Simulation summary

When AuS2Cl in C2221 is calculated with r2SCAN+D3(BJ), the theoretical minimum direct band gap is 1.180 eV.

We ran r2SCAN+D3(BJ) on Ca2Bi2O7 in C2/m, monoclinic (remark: without LO-TO splitting) and found that its highest phonon wavenumber at q = 0 (without LO–TO splitting) is 743 cm⁻¹.

When Mn2CdHgS3Se in Pm, monoclinic (on the lattice of Zn2CdHgS3Se) is calculated with DFT-r2SCAN, the largest atomic spin magnetic moment is 4.350 μ_B.

We ran DFT-HSE06 on CaAuAs in I41md, tetragonal (remark: doubtful: it includes the strain energy of another functional's geometry) and found that its formation energy per atom is -0.86 eV/atom.

When AuAlSe2 in P42/m is calculated with DFT-r2SCAN (remark: without LO-TO splitting), the highest phonon wavenumber at q = 0 (without LO–TO splitting) is 429 cm⁻¹.

We ran PET-OMAD-S (machine-learned potential) on K2NaInI4 in P2/m (-0.75% uniaxial strain along [010]) and found that its energy relative to the unstrained structure is 0.074 meV per atom and its uniaxial stress (tension positive) is -0.081 GPa.

Experimentally, ScAlO3 (Pnma) has a transverse speed of sound of 4.86 km/s (polycrystal, bulk density 4.15 g/cm3). Experimentally, ScAlO3 (perovskite, Pnma) has a longitudinal speed of sound of 10.08 km/s (isotropic aggregate). We ran PET-OMAD-S (machine-learned potential) on scandium orthoaluminate in R3c, rhombohedral and found that its C44 is 101.9 GPa, its highest zone-center phonon frequency of the computed cell is 692.5 cm⁻¹, its ν_H is 0.272, its polycrystalline P-wave velocity is 8.818 km s⁻¹, its polycrystalline transverse sound velocity is 4.936 km s⁻¹ and its Debye temperature from elastic wave velocities is 765.7 K.

We ran DFT-HSE06 on Ti3As4 in Pnma, orthorhombic and found that its cell volume per atom is 18.0 Å^3/atom.

We ran HSE03 on Rh2Ni2Mg3In in Fmmm, orthorhombic and found that its theoretical band gap E_g is 0.00 eV.

We ran DFT-r2SCAN on Mg2CdHgS3Se in Pm, monoclinic and found that its electron effective mass m* is 0.19 m₀.

We ran DFT-r2SCAN on Nb2CuAg3 in P-6m2, hexagonal and found that its cell volume per atom is 16.3 Å^3/atom.

When Zr2TaNb5S12 in P1, triclinic is calculated with TM, the cell volume per atom is 20.8 Å^3/atom.

We ran DFT-r2SCAN on Li2NaAuO in P4/mmm, tetragonal and found that its cell volume per atom is 14.4 Å^3/atom.

We ran BEEF-vdW on SrCd2Bi2 in P-3m1, trigonal and found that its B_0 is 29 GPa.

We ran DFT-r2SCAN on CdMg3O4 in R-3m, rhombohedral and found that its formation energy per atom is -2.50 eV/atom.

When InVO4 (Cmcm) at ambient pressure is measured, the volume is 13.53 Å³/atom (diffraction). When indium orthovanadate-V (at 3 GPa) is calculated with DFT-r2SCAN, the cell volume per atom is 10.8 Å^3/atom.